Calculated properties

Calculations on VGeSe4 [P-3m1, trigonal] (2 + 2 superlattice) with PBE+D3(BJ) (remark: doubtful: the average over energy may be far from the value at the Fermi level itself, and can even change the other way) yield a density of states within about 0.4 eV of the Fermi level of 0.507 states/eV per atom.

With rev-vdW-DF2, we obtain for AlIrY [Imma, orthorhombic] a density of states within about 0.4 eV of the Fermi level of 0.627 states/eV per atom.

With GGA-PBE, we obtain for fcc calcium metal [Fm-3m, cubic] a density of states within about 0.4 eV of the Fermi level of 1.181 states/eV per atom.

Calculations on Ga2InN2Sb [Imm2, orthorhombic] with GGA-PBEsol yield a density of states within about 0.4 eV of the Fermi level of 0.184 states/eV per atom.

Calculations on NiCoFe2Mn2 [P4mm, tetragonal] (1 + 1 superlattice) with r²SCAN yield a density of states within about 0.4 eV of the Fermi level of 0.634 states/eV per atom, a spin polarisation near the Fermi level of -9.74 % and a largest spin moment on one atom of 3.349 μB.

Calculations on Sn2Ni7Si2 [P3m1, trigonal] (2 + 2 superlattice) with optB88-vdW yield a density of states within about 0.4 eV of the Fermi level of 0.582 states/eV per atom.

With LDA, we obtain for CuCoP4 [P-1, triclinic] a density of states within about 0.4 eV of the Fermi level of 0.203 states/eV per atom.

Calculations on PtFe2B3 [Cmcm, orthorhombic] with GGA-PBE (remark: not the ground state; doubtful: the average over energy may be far from the value at the Fermi level itself, and can even change the other way) yield a density of states within about 0.4 eV of the Fermi level of 0.567 states/eV per atom and a spin polarisation near the Fermi level of -29.67 %.

Calculations on SnPbGe2P2As2 [Cm] (2 + 2 superlattice) with GGA-PBE yield a density of states within about 0.4 eV of the Fermi level of 0.328 states/eV per atom.

In experiments on Co0.5Pd0.5 (alloy, Fm-3m), the ordered moment is 1.97 μB (for Co, magnetic diffuse neutron scattering). Calculations on PdCo [P-6m2, hexagonal] (1 + 1 superlattice) with r²SCAN yield a density of states within about 0.4 eV of the Fermi level of 0.912 states/eV per atom, a spin polarisation near the Fermi level of -71.69 % and a largest spin moment on one atom of 2.137 μB.

Calculations on SnPd2Ge [Pmn2_1, orthorhombic] with r²SCAN yield a density of states within about 0.4 eV of the Fermi level of 0.258 states/eV per atom.

Calculations on Ti2ZrHfGe4 [Pmm2, orthorhombic] (1 + 1 superlattice) with MS2 yield a density of states within about 0.4 eV of the Fermi level of 0.485 states/eV per atom.